DFT results

Compound  Symmetry  Case  Theory  Cell volume per atom [Å^3/atom]  experiment
InBNP  P3m1  -  optB88-vdW  16.9  -
Co2Ni3Si10  Immm  -2% (001) biaxial strain  PET-OMat-S (machine-learned potential)  12.7  -
Ge2N2O  Cmc21  +1.6% (001) biaxial strain  DFT (PBE)  14.8  unstrained Ge2N2O (Cmc21): volume = 13.68 Å³/atom (diffraction)
B20 NiSi  P213  -3% uniaxial strain along [111]  DFT (PBE)  11.4  unstrained NiSi (Pnma): volume = 12.09 Å³/atom (diffraction)
AlBNAs  P-6m2  at 3 gigapascals  PBE+D3(BJ)  13.8  -
As2STe2  R3m  -  PET-OMAD-S+D3(BJ) (machine-learned potential)  23.0  -
InGaO3  Cm  -  PBE+D3  12.5  InGaO3 (P63/mmc): volume = 11.42 Å³/atom (diffraction)
orthorhombic ZnSiN2  Pna21  +1% (001) biaxial strain  SevenNet-l3i5 (machine-learned potential)  10.7  -